DFT results

crystal	symmetry	functional	result	observed
RhSi2V5	No. 115	r²SCAN	Drude plasma frequency 3.9 eV; rms electron speed at EF 0.33 ×10⁶ m/s; logarithmic average phonon frequency ω_log 28 meV; Allen–Dynes root-mean-square phonon frequency ω2 30 meV; electron-phonon coupling constant λ times mean square phonon energy 510 meV²; median phonon energy weighted by α²F(ω)/ω 29 meV	-
ErGa4Ni	No. 63	r²SCAN	Drude plasma frequency 4.9 eV; rms electron speed at EF 0.70 ×10⁶ m/s; D(EF) including both spins 0.31 per eV per atom; electron-phonon coupling strength 0.47; transport EPC parameter 0.48; median phonon energy weighted by α_tr²F(ω)/ω 12 meV	-
InSbSn	No. 156	PBEsol + SOC	Drude plasma frequency 6.3 eV; rms electron speed at EF 1.08 ×10⁶ m/s; D(EF) including both spins 0.38 per eV per atom; electron-phonon coupling strength 0.68; transport EPC parameter 0.65; median phonon energy weighted by α_tr²F(ω)/ω 7.4 meV	-
Ta4NiP	P4/mcc	PBEsol + SOC	ħω_p,a 2.5 eV; c-axis plasma frequency 3.4 eV	-
HoRu3B2	P6/mmm	r²SCAN	ħω_p,a 4.0 eV; c-axis plasma frequency 5.6 eV	-
Ge4La2RhRu3	No. 115	r²SCAN	Drude plasma frequency 3.7 eV; rms electron speed at EF 0.49 ×10⁶ m/s; logarithmic average phonon frequency ω_log 15 meV; Allen–Dynes root-mean-square phonon frequency ω2 18 meV; electron-phonon coupling constant λ times mean square phonon energy 94 meV²; median phonon energy weighted by α²F(ω)/ω 14 meV	-
Al4Ni2ScZr	No. 38	r²SCAN	ħω_p,a 1.7 eV; plasma energy ħω_p in the b direction 3.9 eV; c-axis plasma frequency 3.9 eV	-
Al2Ba	No. 227	r²SCAN	Drude plasma frequency 4.9 eV; rms electron speed at EF 0.69 ×10⁶ m/s; logarithmic average phonon frequency ω_log 15 meV; Allen–Dynes root-mean-square phonon frequency ω2 18 meV; electron-phonon coupling constant λ times mean square phonon energy 210 meV²; median phonon energy weighted by α²F(ω)/ω 14 meV	-
Al4CoGe2Y2	No. 139	r²SCAN	ħω_p,a 3.5 eV; c-axis plasma frequency 1.6 eV	-
NbPdSi	No. 62	r²SCAN	ħω_p,a 2.8 eV; plasma energy ħω_p in the b direction 2.7 eV; c-axis plasma frequency 2.9 eV	-
SmZn2	Imma	r²SCAN	Drude plasma frequency 3.9 eV; rms electron speed at EF 0.39 ×10⁶ m/s; D(EF) including both spins 0.78 per eV per atom; electron-phonon coupling strength 0.70; transport EPC parameter 0.74; median phonon energy weighted by α_tr²F(ω)/ω 10 meV	-
filled skutterudite Ge12Pt4Sr	-	PBEsol + SOC	Drude plasma frequency 3.2 eV; rms electron speed at EF 0.40 ×10⁶ m/s; D(EF) including both spins 0.47 per eV per atom; electron-phonon coupling strength 0.83; transport EPC parameter 0.82; median phonon energy weighted by α_tr²F(ω)/ω 12 meV	electron–phonon coupling constant 0.71 (polycrystal, by McMillan's formula, McMillan formula from Tc and calorimetric Debye temperature)